DFT results

Task: estimate the DFT (PBEsol) result for orthorhombic PtNb in Pmma.
Answer: calculated band gap 0.00 eV
Experiment gives PtNb (phase not stated) a band gap of 0 eV (a metal, no gap).

Task: estimate the HISS result for triclinic Al₂Cd₂ZnS₆ in P1 (with the lattice vectors of ZnCd₂Al₂Se₆).
Answer: calculated band gap 3.27 eV

Q: What does HSE06 hybrid DFT give for ScRh2NiB in P4/mmm (+3% biaxial strain in the (110) plane, other dimensions held)?
A: The calculated band gap is 0.00 eV.

Task: estimate the N12 result for chalcopyrite GaAgS₂ in I4̄2d.
Answer: calculated band gap 1.45 eV
Measurements on it find a band gap of 2.7 eV (chalcopyrite, 298 K).

Task: estimate the r2SCAN+SOC result for CsF2 in I4/mmm.
Answer: calculated band gap 0.00 eV

Q: What does mBEEF give for PH4Br in P4/nmm?
A: The calculated band gap is 4.84 eV.

Task: estimate the DFT (PBEsol) result for hexagonal ZnMg₅O₆ in P6̄m2 (+2% biaxial strain parallel to (112̄0), zero out-of-plane strain).
Answer: calculated band gap 2.44 eV

Q: What does HSE06 hybrid DFT give for monoclinic CaSrRa₂Br₈ in C2/m (+2% [010] uniaxial strain)?
A: The calculated band gap is 5.07 eV.

Task: estimate the HSE06 hybrid DFT result for tetragonal ordered Sn₀.₅Ge₀.₅S₂ in I4̄.
Answer: calculated band gap 3.33 eV

Task: estimate the HSE06 hybrid DFT result for orthorhombic ordered Hf₀.₇₅Zr₀.₂₅N in Pmmm.
Answer: calculated band gap 0.00 eV

Q: What does N12 give for trigonal CaBa₂Te₃ in P3̄m1?
A: The calculated band gap is 1.41 eV.

Task: estimate the r2SCAN meta-GGA result for La3Sc2P4As in Immm.
Answer: calculated band gap 0.00 eV

Task: estimate the GW (G0W0 from HSE06) result for CdSiO3 in R-3.
Answer: calculated band gap 4.90 eV
As measured, CdSiO3 (P21/c) has a band gap of 5.1 eV (powder, 10 K, synchrotron UV-VUV luminescence excitation edge).

Q: What does HSE06 hybrid DFT give for hexagonal VInSe₂ in P6̄m2 (+2.25% shear deformation between [0001] and [11̄00])?
A: The calculated band gap is 0.00 eV.

Task: estimate the DD-RSH-CAM result for YLuV2O8 in I-4 (on the lattice of LuInV2O8).
Answer: calculated band gap 5.48 eV

Task: estimate the PBE0 result for orthorhombic ZnMg₄S₂Se₃ in Imm2.
Answer: calculated band gap 4.26 eV